orthorhombic CdCu2GeS2Te2 in Fmm2, No. 42, +1.5% uniaxial strain along [001] by HSE06 => lattice parameter along the a axis 8.176 angstrom, unit-cell parameter b 8.327 angstrom, unit cell dimension c 11.46 angstrom, density ρ 5.376 g/cm3, average distance from each atom to its closest neighbor 2.418 angstrom, minimum first-shell distance around Cd 2.634 angstrom
D022 VPd3 in I4/mmm by PBEsol => lattice parameter along the a axis 3.814 angstrom, unit cell dimension c 7.703 angstrom, density ρ 10.97 g/cm3, average distance from each atom to its closest neighbor 2.697 angstrom; vs expt.: a = 3.847, c = 7.753 Å (diffraction)
monoclinic AsN3Pt2 in P21, No. 4 by r²SCAN => lattice parameter along the a axis 5.125 angstrom, unit-cell parameter b 5.083 angstrom, unit cell dimension c 5.885 angstrom, density ρ 11.02 g/cm3, average distance from each atom to its closest neighbor 1.723 angstrom, conventional-cell β 94.14 deg
orthorhombic C6H9FO4 in P212121, No. 19, at 4 GPa by r2SCAN+D3(BJ) => lattice parameter along the a axis 7.007 angstrom, unit-cell parameter b 7.761 angstrom, unit cell dimension c 10.74 angstrom, density ρ 1.867 g/cm3, average distance from each atom to its closest neighbor 1.125 angstrom, minimum first-shell distance around H 0.983 angstrom; vs expt.: C6H9FO4 (P212121): a = 7.357, b = 8.286, c = 11.789 Å (150 K, diffraction, on the paper's own axes)
cubic SnTi3 in Pm-3m, No. 221 by r²SCAN => lattice parameter along the a axis 4.154 angstrom, density ρ 6.075 g/cm3, average distance from each atom to its closest neighbor 2.938 angstrom, minimum first-shell distance around Ti 2.938 angstrom, first-shell Ti bond distance (max.) 2.938 angstrom; vs expt.: SnTi3 (P63/mmc): density = 6 g/cm³
monoclinic Ba2CdSrTe4 in P2/m, No. 10 by HSE06 => lattice parameter along the a axis 8.260 angstrom, unit-cell parameter b 4.730 angstrom, unit cell dimension c 8.304 angstrom, density ρ 5.373 g/cm3, average distance from each atom to its closest neighbor 3.278 angstrom
monoclinic Bi2InO6Y in Pc, No. 7, +2.4% biaxial strain in the (001) plane by r²SCAN => lattice parameter along the a axis 5.838 angstrom, unit-cell parameter b 6.235 angstrom, unit cell dimension c 10.04 angstrom, density ρ 7.897 g/cm3, average distance from each atom to its closest neighbor 2.202 angstrom, minimum first-shell distance around In 2.137 angstrom
rhombohedral Fe3Zn in R-3m, No. 166, spins ferromagnetic by r²SCAN => lattice parameter along the a axis 2.572 angstrom, unit cell dimension c 26.06 angstrom, density ρ 7.774 g/cm3, average distance from each atom to its closest neighbor 2.572 angstrom
MnFe4Pt3Pd4 in Pmmm by PBEsol (remark: not the ground state) => lattice parameter along the a axis 3.734 angstrom, unit-cell parameter b 3.860 angstrom, unit cell dimension c 11.43 angstrom, density ρ 12.99 g/cm3, average distance from each atom to its closest neighbor 2.644 angstrom, minimum first-shell distance around Pd 2.611 angstrom
B20-type manganese monogermanide, -1% biaxial strain in the (111) plane by PBEsol => lattice parameter along the a axis 4.661 angstrom, density ρ 8.367 g/cm3, average distance from each atom to its closest neighbor 2.377 angstrom, minimum first-shell distance around Ge 2.370 angstrom, first-shell Ge bond distance (max.) 2.915 angstrom, relative change in the (111) interplanar spacing 0.771 %; vs expt.: unstrained MnGe (B20 (FeSi type), P213): a = 4.795 Å (X-ray powder diffraction)
rhombohedral CaCoGa4Ni2 in R-3m, No. 166 by PBEsol => lattice parameter along the a axis 3.993 angstrom, unit cell dimension c 26.66 angstrom, density ρ 6.704 g/cm3, average distance from each atom to its closest neighbor 2.512 angstrom
MnAu5 in Pmmn, +1.2% biaxial strain in the (100) plane by PBEsol => lattice parameter along the a axis 3.808 angstrom, unit-cell parameter b 8.872 angstrom, unit cell dimension c 5.913 angstrom, density ρ 17.29 g/cm3, average distance from each atom to its closest neighbor 2.797 angstrom, minimum first-shell distance around Mn 2.790 angstrom